Calculated properties

When beta-quartz silica is calculated with PBE+D3(BJ) (remark: doubtful), the reciprocal of the direction-averaged inverse hole effective mass is 3.002 mₑ.
We ran DFT (PBE) on ScInNP (P3m1) and found that its reciprocal of the direction-averaged inverse hole effective mass is 0.325 mₑ, its G_Hill is 30.24 GPa, its E_VRH is 81.27 GPa, its single-crystal elastic constant C11 is 141.8 GPa and its single-crystal elastic constant C12 is 72.05 GPa.
When AgHgAsS3 (Cc) is calculated with DFT (LDA) (remark: doubtful), the reciprocal of the direction-averaged inverse hole effective mass is 0.944 mₑ.
We ran DFT (PBE) on marcasite-type OsAs2 (under biaxial strain of +1.5% in the (010) plane) and found that its reciprocal of the direction-averaged inverse hole effective mass is 1.133 mₑ, its strain-induced change in total energy is 8.571 meV per atom and its mean biaxial stress (tension positive) is 5.257 GPa.
We ran DFT (PBE) on Zn2Pb4SeTe5 (Pm) (uniaxial [100] strain of +0.5%) (remark: doubtful) and found that its reciprocal of the direction-averaged inverse hole effective mass is 0.616 mₑ.
We ran TPSS on ordered Ga0.4Al0.6N (I-4m2) (at p = 6 GPa) (remark: doubtful) and found that its reciprocal of the direction-averaged inverse hole effective mass is 0.638 mₑ.
We ran GFN1-xTB (tight binding) on GeSi2N4 (Pm) (uniaxial [001] strain of -3%) and found that its reciprocal of the direction-averaged inverse hole effective mass is 1.937 mₑ, its strain-induced change in total energy is 6.253 meV per atom and its tension-positive uniaxial stress is -5.425 GPa.
We ran PW91 on calcium sulfate (Pmn21) and found that its reciprocal of the direction-averaged inverse hole effective mass is 3.917 mₑ.
When ordered FeGa1.5Al1.5 (P2/m) (under biaxial strain of +1.5% in the (001) plane) is calculated with DFT (PBE) (remark: doubtful), the reciprocal of the direction-averaged inverse hole effective mass is 1.253 mₑ.
We ran DFT (PBE) on AlGaInN3 (Cm) (uniaxial [100] strain of +3%, laterally clamped) (remark: doubtful) and found that its reciprocal of the direction-averaged inverse hole effective mass is 0.411 mₑ.
When Zr2LaKO6 (I-42m) (+2.4% biaxial strain in (001), no Poisson relaxation) is calculated with r²SCAN+rVV10, the reciprocal of the direction-averaged inverse hole effective mass is 1.406 mₑ.
We ran DFT (LDA) on VTa3O10 (Pm) (under biaxial strain of +1.2% in the (001) plane) and found that its reciprocal of the direction-averaged inverse hole effective mass is 2.397 mₑ, its strain-induced change in total energy is 3.432 meV per atom and its mean biaxial stress (tension positive) is 3.433 GPa.
We ran PBEsol+U on Cu2AuCl3 (Cmc21) and found that its reciprocal of the direction-averaged inverse hole effective mass is 1.058 mₑ.
We ran DFT (PBEsol) on GePSe3 (P21/c) and found that its reciprocal of the direction-averaged inverse hole effective mass is 0.972 mₑ.
When TiZrHf2O8 (Pm) (under biaxial strain of -0.8% in the (001) plane) is calculated with DFT (PBEsol), the reciprocal of the direction-averaged inverse hole effective mass is 1.458 mₑ, the strain-induced change in total energy is 1.245 meV per atom and the mean biaxial stress (tension positive) is -2.046 GPa.
When ordered Hf0.5Ti0.5O2 (C2/m) (uniaxial [010] strain of +3%) is calculated with DFT (PBEsol) (remark: doubtful), the reciprocal of the direction-averaged inverse hole effective mass is 1.838 mₑ and the strain-induced change in total energy is 8.647 meV per atom.
We ran DFT (r2SCAN) on CSiO4 (Imm2) (at p = 7.5 GPa) and found that its reciprocal of the direction-averaged inverse hole effective mass is 1.547 mₑ.
When scandium aluminate (Cm) is calculated with LAK, the reciprocal of the direction-averaged inverse hole effective mass is 1.702 mₑ.
When yttrium niobate (Cmmm) is calculated with DFT (PBEsol), the reciprocal of the direction-averaged inverse hole effective mass is 2.228 mₑ, the G_Hill is 77.60 GPa, the E_VRH is 203.8 GPa, the Hill-averaged Poisson ratio is 0.313 and the longitudinal acoustic velocity (polycrystalline average) is 7.408 km/s.
When lithium arsenate (Pmn21) is calculated with optB88-vdW, the reciprocal of the direction-averaged inverse hole effective mass is 2.915 mₑ.
When MoW3S4Se4 (P3m1) (under biaxial strain of -3% in the (0001) plane) is calculated with GLLB-SC, the reciprocal of the direction-averaged inverse hole effective mass is 0.793 mₑ.
We ran DFT (PBEsol) on W2InCuO8 (P2) (remark: doubtful) and found that its reciprocal of the direction-averaged inverse hole effective mass is 2.837 mₑ.
We ran r²SCAN+rVV10 on Al2KRbBr8 (Cmmm) and found that its reciprocal of the direction-averaged inverse hole effective mass is 2.444 mₑ.
When Zr2SrBaO6 (I-42m) is calculated with DFT (PBE) (remark: doubtful), the reciprocal of the direction-averaged inverse hole effective mass is 1.520 mₑ.
We ran PW91 on Li3Bi (P63/mmc) and found that its reciprocal of the direction-averaged inverse hole effective mass is 0.234 mₑ.
We ran DFT (PBEsol) on Ti2SnBaO6 (Amm2) and found that its reciprocal of the direction-averaged inverse hole effective mass is 0.999 mₑ, its G_Hill is 48.75 GPa, its E_VRH is 120.8 GPa, its Hill-averaged Poisson ratio is 0.238 and its longitudinal acoustic velocity (polycrystalline average) is 4.990 km/s.
We ran DFT (PBE) on ordered GaP0.8As0.2 (R3m) and found that its reciprocal of the direction-averaged inverse hole effective mass is 0.199 mₑ.
When ordered Ge0.25Si0.75 (Cm) (uniaxial [100] strain of +1%) is calculated with GFN1-xTB (tight binding), the reciprocal of the direction-averaged inverse hole effective mass is 0.256 mₑ, the strain-induced change in total energy is 0.807 meV per atom and the tension-positive uniaxial stress is 1.140 GPa.
We ran DFT (PBEsol) on ordered Mg0.2Zn0.8O (R3m) and found that its reciprocal of the direction-averaged inverse hole effective mass is 0.538 mₑ.
When Sn2LaKO6 (Amm2) (under biaxial strain of -2% in the (010) plane) is calculated with DFT (PBE), the reciprocal of the direction-averaged inverse hole effective mass is 1.792 mₑ and the mean biaxial stress (tension positive) is -6.135 GPa.
We ran DFT (PBEsol) on wurtzite ZnS (P63mc) (+1.5% biaxial strain in the (10-10) plane, other dimensions held) and found that its reciprocal of the direction-averaged inverse hole effective mass is 0.443 mₑ, its strain-induced change in total energy is 4.334 meV per atom and its mean biaxial stress (tension positive) is 2.602 GPa. When unstrained ZnS (P63mc) is measured, the hole mass is 1.4 m_e (along c, top).
We ran DFT (r2SCAN) on β-silicon nitride (uniaxial [1-100] strain of -3%, laterally clamped) and found that its reciprocal of the direction-averaged inverse hole effective mass is 0.973 mₑ, its strain-induced change in total energy is 12.92 meV per atom and its tension-positive uniaxial stress is -13.32 GPa.